| Formula | Symmetry | Case | Theory | Remark | Ionisation energy [eV] | experimental value |
|---|---|---|---|---|---|---|
| rhombohedral CoAlO3 | R-3 | (11-20)-oriented surface, 9.6 Å slab | PBE+U | - | 6.26 | - |
| ZrPI | P3m1 | sheet, 1 layer | PBE+D3(BJ) | doubtful | 6.41 | - |
| Cd2ZnSeTe2 | Imm2 | (010) surface, 8.7 Å film | DFT-LDA | - | 5.33 | - |
| monoclinic Bi3SbTe6 | Cm | ultrathin sheet, 1-layer-thick film | PBE+D3(BJ) | - | 5.19 | - |
| MoS2 | - | ultrathin sheet | r2SCAN+D3(BJ)-ATM | - | 6.13 | - |
| orthorhombic HfNBr | Pmmn | ultrathin sheet, 1-layer-thick film | rVV10 | - | 6.18 | - |
| orthorhombic ordered Ge0.5Si0.5O2 | C2221 | (110)-oriented surface, 10.0 Å slab | r2SCAN meta-GGA | - | 8.42 | - |
| rhombohedral GeSe | - | ultrathin sheet, 2L | DFT-LDA | doubtful | 5.40 | GeSe (orthorhombic (GeS-type, Pnma)): ionisation energy = 5.47 eV (photoemission) |